DFT results

Crystal & Symmetry & System & Functional & Remark & Result & lab value \\
\hline
OsNbTa2 (331) surface & Fm-3m & - & r²SCAN & - & γ_surf 3.08 J/m^2 & - \\
TmVO3 & Pnma & (201) surface & r²SCAN & may be polar & γ_surf 1.70 J/m^2 & - \\
SnBeN2 & I-42d & - & r²SCAN & - & volume per atom 11.0 Å^3/atom & - \\
CoAs2O6 (10-12) surface & P-31m & - & r²SCAN & - & ionisation energy 6.33 eV & - \\
ordered GeSe0.25S0.75 & P-1 & - & derived from G0W0 from HSE06 & - & G₀W₀ quasiparticle gap opening relative to HSE06 0.29 eV & - \\
EuNi2Ga3 & P6/mmm & - & r²SCAN & - & mass density 8.23 g/cm3; E_compound − E_competing phases 75 meV per atom; E_coh 3.81 eV atom⁻¹; density of states at the Fermi level 0.85 per eV per atom & - \\
defect chalcopyrite magnesium gallium selenide (102) surface & - & - & r2SCAN+rVV10 & - & γ_surf 0.67 J/m^2 & - \\
HgCu2Nd2 & Cmmm & - & r²SCAN & - & shear modulus 18 GPa; Young's modulus (Y) 51 GPa & - \\
V5Te8 & C2/m & - & r2SCAN+DMFT at 600 K with a fixed double counting, paramagnetic & - & PM-state E_gap (DMFT) 0.0 eV; largest equal-time local moment ⟨m_z²⟩^(1/2) from dynamical mean-field theory (DMFT) 2.70 Bohr magnetons; DMFT long-time local moment along one axis in the paramagnetic state, maximum over sites 2.36 Bohr magnetons & - \\
VBa3O5 & I4/mcm & - & r2SCAN+U & - & theoretical minimum direct band gap 1.09 eV & - \\
Na2ZnGe & Cmcm & - & the RPA on formation and cohesion (on r2SCAN's orbitals) & - & cohesive energy in the random-phase approximation 1.94 eV atom⁻¹; random-phase-approximation (RPA) formation energy -0.193 eV atom⁻¹ & - \\
NiTiAs & Pnma & - & the RPA on formation and cohesion (on r2SCAN's orbitals) & - & cohesive energy in the random-phase approximation 4.68 eV atom⁻¹ & - \\
cubic perovskite rubidium calcium hydride & - & - & r²SCAN & - & shear modulus 21 GPa; Young's modulus (Y) 49 GPa & - \\
Ta2TiB2 & P4/mbm & - & r²SCAN & - & volume per atom 12.2 Å^3/atom & - \\
ZrSe3 & P21/m & - & r2SCAN+rVV10 & - & volume per atom 24.1 Å^3/atom & volume 23.74 Å³/atom (diffraction) \\
CrB-type tantalum monoboride (010) surface & - & another cut & PBEsol & - & γ_surf 4.13 J/m^2 & - \\